Relaxed structures from a DFT study of β-Ga2O3 (C2/m) with Se on 1.11% of the O sites (6.3×10²⁰ cm⁻³); periodic array of neutral dopants, site beside 3 Ga (1 of them tetrahedral), at the undoped r2SCAN lattice

They can include metastable forms, forms that only their symmetry keeps from distorting, and reference structures, such as a clean host or a free molecule. Many lattices were held, and may come from another functional.

A doped cell (60 Ga, 89 O and 1 Se atoms), relaxed in r2SCAN on the undoped crystal's lattice:
150
Lattice="7.5168 7.5993 -5.6385 7.5168 -7.5993 -5.6385 -10.8679 0 -5.6456" pbc="T T T"
Ga 4.86 0.002 -15.243
O 1.591 0.008 -14.68
O 5.35 0.004 -13.473
Ga 2.083 -3.043 -12.919
Ga 2.083 0.003 -12.919
Ga 2.073 3.054 -12.931
O 9.181 0.015 -12.655
O 3.08 -1.52 -12.641
O 3.072 1.533 -12.643
Ga -1.148 -3.038 -12.321
Ga 4.987 -1.52 -12.322
Ga -1.148 -0.002 -12.321
Ga 4.975 1.527 -12.315
Ga -1.165 3.034 -12.336
Ga 11.056 0.124 -12.201
O 0.743 -3.039 -11.626
O 6.872 -1.52 -11.631
O 0.743 -0.001 -11.626
O 6.865 1.524 -11.632
O 0.717 3.03 -11.648
O 13.041 0.067 -11.532
O -1.318 -4.551 -10.933
O 4.812 -3.042 -10.924
O -1.313 -1.52 -10.943
O 10.938 -1.52 -10.869
O 4.812 0.003 -10.924
O -1.318 1.511 -10.933
O 10.936 1.549 -10.887
O 4.814 3.058 -10.92
O -1.337 4.561 -10.93
Ga 6.72 3.024 -10.255
Ga 0.574 -4.556 -10.244
Ga 6.696 -3.038 -10.23
Ga 0.572 -1.52 -10.235
Ga 12.825 -1.52 -10.185
Ga 6.696 -0.002 -10.23
Ga 0.574 1.516 -10.244
Ga 12.856 1.53 -10.191
Ga 0.517 4.543 -10.246
O 2.418 4.502 -9.993
O -3.63 -6.065 -9.868
O 2.481 -4.56 -9.903
O -3.65 -3.042 -9.912
O 8.606 -3.036 -9.906
O 2.48 -1.52 -9.906
O -3.65 0.002 -9.912
O 8.606 -0.004 -9.906
O 2.481 1.521 -9.903
O -3.63 3.025 -9.868
O 8.631 3.026 -9.927
O -3.651 6.079 -9.869
Ga -2.654 -1.52 -9.657
Ga 3.486 -6.078 -9.602
Ga -2.634 -4.549 -9.618
Ga 3.477 -3.039 -9.618
Ga 9.596 -1.52 -9.585
Ga 3.477 0 -9.618
Ga -2.634 1.509 -9.618
Ga 9.595 1.513 -9.59
Ga 3.486 3.038 -9.602
Ga -2.656 4.558 -9.605
O 0.183 -6.067 -9.081
O 6.345 -4.556 -9.077
O -5.918 -4.549 -9.068
O 0.208 -3.041 -9.087
O -5.943 -1.52 -9.11
O 6.338 -1.52 -9.078
O 0.208 0.001 -9.087
O -5.918 1.509 -9.068
O 6.345 1.516 -9.077
O 0.183 3.028 -9.081
O 6.48 4.529 -9.114
O 0.216 6.079 -9.085
O -5.926 4.552 -9.041
Se 4.408 6.079 -7.999
O 3.971 -3.022 -7.853
O -2.132 -1.52 -7.911
O 3.971 -0.018 -7.853
O 3.943 -6.017 -7.824
O -2.16 -4.563 -7.846
O 10.079 -4.553 -7.831
O 10.082 -1.52 -7.825
O -2.16 1.523 -7.846
O 10.079 1.514 -7.831
O 3.943 2.978 -7.824
O -2.167 4.555 -7.835
O 10.071 4.557 -7.844
Ga 0.667 -6.063 -7.314
Ga 6.807 -4.557 -7.3
Ga 0.696 -3.034 -7.321
Ga -5.475 -1.52 -7.349
Ga 6.813 -1.52 -7.307
Ga 0.696 -0.006 -7.321
Ga -5.444 1.506 -7.292
Ga 6.807 1.518 -7.3
Ga 0.667 3.023 -7.314
Ga 6.789 4.56 -7.289
Ga 0.684 6.079 -7.308
O 7.802 -6.076 -7.007
O 1.684 -4.555 -7.028
O -4.441 -3.019 -7.04
O 7.811 -3.038 -7.019
O 1.699 -1.52 -7.041
O -4.441 -0.021 -7.04
O 7.811 -0.001 -7.019
O 1.684 1.516 -7.028
O -4.445 3.027 -7.005
O 7.802 3.036 -7.007
O 1.664 4.545 -7.017
O 7.796 6.079 -6.995
Ga 3.593 -4.513 -6.684
Ga -2.504 -3.031 -6.742
Ga -8.687 -1.52 -6.703
Ga 3.599 -1.52 -6.688
Ga -2.504 -0.008 -6.742
Ga -8.682 1.525 -6.698
Ga 3.593 1.474 -6.684
Ga -2.542 3.033 -6.677
Ga 3.539 4.435 -6.562
O 5.482 -4.547 -5.982
O -0.632 -3.037 -6.021
O -6.787 -1.52 -6.013
O 5.486 -1.52 -5.995
O -0.632 -0.003 -6.021
O -6.8 1.529 -6.009
O 5.482 1.507 -5.982
O -0.652 3.036 -5.994
O 5.524 4.492 -5.893
O -2.68 -1.52 -5.427
O 3.424 -3.039 -5.295
O -8.854 -0.002 -5.292
O 3.424 -0.001 -5.295
O -2.702 1.501 -5.282
O 3.419 3.01 -5.249
Ga 5.315 -3.044 -4.605
Ga -0.772 -1.52 -4.625
Ga -7 0.017 -4.608
Ga 5.315 0.005 -4.605
Ga -0.797 1.535 -4.616
Ga 5.339 3.03 -4.552
Ga -4.189 -1.52 -4.362
O -5.098 0.058 -4.354
O 1.131 -1.52 -4.302
O 1.114 1.534 -4.289
Ga 2.09 -3.048 -3.981
Ga 2.09 0.009 -3.981
Ga 2.078 3.047 -3.952
O -1.037 0.03 -3.475
O 2.554 0.002 -2.205
Ga -0.727 0 -1.651
